First-principles data

* BiRu2O6 [P-31m]: HSE06 hybrid DFT atomic volume 12.7 Å3/atom
* ZnIrB4C16N16 [C2/m]: r²SCAN+rVV10 atomic volume 14.8 Å3/atom
* Ca3Pd4Ge4 [Immm]: r2SCAN meta-GGA atomic volume 20.4 Å3/atom
* Al16CrSn7O32 [Cm]: r2SCAN meta-GGA atomic volume 13.8 Å3/atom
* Mg2PdAl3 [R-3m]: r2SCAN meta-GGA atomic volume 17.1 Å3/atom
* Ca3Hg [Pnma]: r²SCAN+rVV10 atomic volume 34.5 Å3/atom
* gamma-Fe2SiO4 [Fd-3m]: r²SCAN+U atomic volume 10.0 Å3/atom; vs observed: volume = 9.98 Å³/atom (296 K, diffraction)
* bixbyite In2O3: r²SCAN+rVV10 atomic volume 13.0 Å3/atom; vs observed: volume = 12.94 Å³/atom (diffraction)
* Sc4HgS2 [Cmcm]: r²SCAN+rVV10 atomic volume 20.0 Å3/atom
* TiNiOs [P63/mmc]: r2SCAN meta-GGA atomic volume 13.2 Å3/atom
* VAsO4 [Pbcn]: r2SCAN meta-GGA atomic volume 12.8 Å3/atom
* Ti3Al2O [P4132]: r2SCAN meta-GGA atomic volume 13.6 Å3/atom
* Mg32C15P [Im-3m]: r²SCANh atomic volume 13.6 Å3/atom
* Nb4ZnGaC2 [P-6m2]: r2SCAN meta-GGA atomic volume 14.5 Å3/atom
* Cd31FeO16Te16 [C2]: r2SCAN meta-GGA atomic volume 23.6 Å3/atom
* V8C6Se [Immm], spin polarization neglected: r2SCAN meta-GGA atomic volume 10.5 Å3/atom